DFT results

| crystal | space group | system | method | remark | result | experimental value |
|---|---|---|---|---|---|---|
| monoclinic HfZrTaTe4Se2 | No. 8 | - | r2SCAN+rVV10 | - | mean atomic volume 27.9 Å3/atom | - |
| cubic Ca2ScTaO6 | No. 225 | - | HLE16 | doubtful | hole effective mass (harmonic mean over directions) 1.624 m0 | - |
| tetragonal Ta3B2 | No. 127 | Ni substitutional on Ta (Ni_Ta) (6-fold site), substitution level 1/18 | HSE | - | density of states within about 0.4 eV of the Fermi energy 0.263 states/eV per atom | - |
| MgNb2Ir3 | P4/mmm | (110) surface, 6.2 Å film | GGA-PBEsol | - | density of states within about 0.2 eV of the Fermi energy 0.739 states/eV per atom | - |
| (100) monoclinic SrZn2Sn2 surface | No. 11 | 18.7-Å-thick slab | MS0 | - | density of states within about 0.2 eV of the Fermi energy 0.274 states/eV per atom | - |
| orthorhombic Ta2Au | No. 69 | - | r2SCAN+D3(BJ)-ATM+SOC | - | mean atomic volume 17.4 Å3/atom | - |
| monoclinic Hf2S3Te | No. 6 | 2D sheet, N = 2 layers | HSE06+D3 | - | cleavage energy 0.24 J/m2 | - |
| Nb2Cr3Co | R-3m | Cu substituting for Co, 1 in 4 | GGA-PBEsol | - | ΔE_sub 0.50 eV | - |
| cubic SrIrSi | No. 198 | As substitutional on Si (As_Si), substitution level 1/8 | r2SCAN+D3(BJ)-ATM | - | ΔE_sub -0.44 eV | - |
| hexagonal YInO3 | No. 185 | W substitutional on Y (W_Y) (site 2 of 2), substitution level 1/6 | optB88-vdW | doubtful: the moment doesn't fit the electron count, so bands are partly filled on this k-mesh | calculated max. energy gap near EF 1.656 eV; calculated gap between the highest occupied and lowest unoccupied levels 0.000 eV | undoped YInO3 (P63cm): band gap = 3.8 eV (powder, diffuse reflectance edge) |
| (110) tetragonal MgWRh2 surface | No. 123 | 8.1-Å-thick slab | HSE | doubtful: it includes the strain energy of another functional's geometry | surface energy per unit area 2.06 J/m2 | - |
| tetragonal Ca5Au4Ge | No. 123 | - | HISS | - | calculated E_gap 0.00 eV | - |
| (001) monoclinic CsAlSe2 surface | No. 15 | 22.2-Å-thick slab | r²SCAN | - | surface energy per unit area 0.46 J/m2 | - |
| hexagonal Sc3Ru2IrAl3 | No. 189 | - | GGA-PBEsol | - | bulk elastic modulus 138 GPa | - |
| monoclinic BaCaN4 | No. 5 | neutral Ca antisite on the Ba site (Ca_Ba), 24-atom simulation cell, with respect to the elemental phases | GGA-PBEsol | - | energy of formation 0.30 eV | - |
| ZnVO3 | Cmcm | (010) surface, 15.2 Å film | r2SCAN+rVV10 | - | net spin moment 0.20 μ_B/atom | - |